First-principles data

| crystal | space group | system | functional | calculated band gap [eV] | experiment |
|---|---|---|---|---|---|
| Ba4ZrO6 | R-3c | - | r2SCAN meta-GGA | 3.61 | - |
| SnZnO2 | P4mm | at 0.5 GPa | HSE06@PBE | 2.04 | - |
| TaAs | Fm-3m | - | DFT (PBEsol) | 0.00 | - |
| SnCSi2O8 | P3 | on the lattice of GeCSi2O8 | DFT (PBEsol) | 2.55 | - |
| iron phosphate-II | - | ε_biax = +1% in the (001) plane | DFT (PBE) | 0.00 | - |
| fergusonite yttrium niobate | - | uniaxial strain ε = +2.25% along [001] | HSE06@PBE | 5.63 | unstrained YNbO4 (C2/c): band gap 4.1 eV (powder, absorption edge and luminescence excitation) |
| W2Mo | I4/mmm | - | r2SCAN meta-GGA | 0.00 | - |
| NaMnBi | P4/nmm | ε_biax = +1.5% in the (110) plane | TASK | 1.45 | - |
| NaLiNb2O6 | R3 | - | GW (G0W0@PBE) | 4.62 | - |
| SnSi5 | P3m1 | - | PBE0@PBE | 1.27 | - |
| ZrNbCN | P4/mmm | - | rSCAN | 0.00 | - |
| Ni2In3 | P-3m1 | in the unit cell of Pd2In3 | DFT (PBEsol) | 0.00 | - |
| CaZn3O4 | Amm2 | ε_biax = -1% in the (010) plane | HSE06@PBE | 2.98 | - |
| ordered Mg0.5Zn0.5Te | R3m | at 1 GPa | HSE06@PBE | 2.28 | - |
| Sn2GeC | I212121 | +3.6% biaxial strain in (001), no Poisson relaxation | RPBE | 0.00 | - |
| rock-salt zirconium nitride | Fm-3m | ε_biax = +1% in the (001) plane | RPBE | 0.00 | unstrained ZrN (NaCl type, Fm-3m): band gap 0 eV (a metal, no gap) |
| InGaAlP3 | Cm | ε_biax = -1.6% in the (100) plane | DFT (PBEsol) | 1.15 | - |
| AuGaSSe | - | sheet | DFT-LDA | 0.00 | - |
| ordered Zr0.5Ti0.5O2 | Cmmm | -2.4% biaxial strain in (100), no Poisson relaxation | GW (G0W0@PBEsol) | 3.73 | unstrained Zr0.5Ti0.5O2 (alloy, Pbcn): band gap 3.65 eV (diffuse reflectance at room temperature) |
| Al4AsN3 | Cm | - | WC | 0.00 | - |
| 2H-tungsten diselenide | - | ε_biax = +2% in the (0001) plane | optB88-vdW | 0.87 | unstrained WSe2 (P63/mmc): band gap 1.2 eV (indirect) |
| PrBiS2Cl2 | P4mm | - | PBEsol+D3 | 0.00 | - |
| TiSO5 | Pnma | - | HSEsol | 3.58 | - |
| w-BN | P63mc | +1.2% uniaxial strain along [1-100] | GW (G0W0@PBEsol) | 6.73 | unstrained BN (hexagonal, P63/mmc): band gap 6.4 eV (approximate) |
| TaNbAsP | Pmm2 | uniaxial strain ε = -0.8% along [010] | DFT (PBE) | 0.00 | - |
| PbCaTiZrO6 | F-43m | - | HSE06 hybrid DFT | 4.06 | - |
| Zn3Al2Ge3N8 | Pm | uniaxial strain ε = -1.6% along [100] | DFT (PBEsol) | 0.00 | - |
| ZrHfCN | Cm | - | PW91 | 0.00 | - |
| CdTe | I4/mmm | - | HSEsol | 0.00 | CdTe (F-43m): band gap 1.44 eV |
| Pb5Ge3O8 | Cm | - | rev-vdW-DF2 | 0.76 | - |
| Zr2GeSiO8 | I-4 | - | r2SCAN meta-GGA | 4.62 | - |
| AlSb | F-43m | +1% biaxial strain in the (001) plane | SCAN | 1.26 | unstrained AlSb (F-43m): band gap 1.58 eV (indirect) |